{"formula": "MgPdAg", "sg": "P-3m1", "xc": "DFT-r2SCAN", "magnetic moment [μB/atom]": 0.0}
{"formula": "Al₂Pt₂Th", "sg": "P4/nmm", "xc": "DFT-r2SCAN", "density [g/cm³]": 11.83, "cohesive energy [eV/atom]": 6.09, "states at Fermi level [per eV per atom]": 0.60}
{"formula": "Co₄F₁₅", "sg": "P1", "xc": "r2SCAN+U", "largest atomic moment [μB]": 3.09, "magnetisation [T]": 0.21, "lead of parallel spins over the best other order [meV per magnetic atom]": -21}
{"formula": "Pa2Ru3Ge", "sg": "R-3m", "xc": "DFT-r2SCAN", "density [g/cm³]": 13.28, "energy above competing phases [meV/atom]": 41, "cohesive energy [eV/atom]": 6.48, "states at Fermi level [per eV per atom]": 0.91}
{"formula": "HfTlCsO₃", "sg": "Ama2", "xc": "DFT-r2SCAN", "magnetic moment [μB/atom]": 0.0}
{"formula": "Ir₄EuB₄", "sg": "P4₂/n", "xc": "DFT-PBE", "magnetic moment [μB/atom]": 0.7}
{"formula": "FeMnAsO₆", "sg": "P4₂nm", "xc": "r2SCAN+U", "spin polarisation of a current along its best direction [%]": 0.0, "largest altermagnetic splitting [eV]": 0.00, "mean altermagnetic splitting [eV]": 0.000, "lead of the best altermagnetic order over the best other [meV per magnetic atom]": -13.6}
{"formula": "SrNaAs", "sg": "P6₃/mmc", "xc": "HSEsol", "volume [Å³/atom]": 26, "experiment": "SrNaAs (P-62m): volume 27.04 Å³/atom (diffraction)"}
{"formula": "CrLiO₂", "sg": "Fd3̄m", "xc": "PBE+U", "largest atomic moment [μB]": 2.44, "magnetisation [T]": 0.00, "lead of parallel spins over the best other order [meV per magnetic atom]": -35, "experiment": "CrLiO2 (R-3m): ordered moment 2.68 μB (for Cr, neutron diffraction)"}
{"formula": "Ba3Sn2O5(OH)4", "sg": "C2/m", "xc": "r2SCAN+rVV10", "calculated band gap [eV]": 1.9}
{"formula": "WBe₂SrO₆", "sg": "I4₁/a", "xc": "DFT-r2SCAN", "formation energy [eV/atom]": -2.7}
{"formula": "SrNa₂P₄O₁₂", "sg": "I4̄", "xc": "DFT-r2SCAN", "magnetic moment [μB/atom]": 0.0}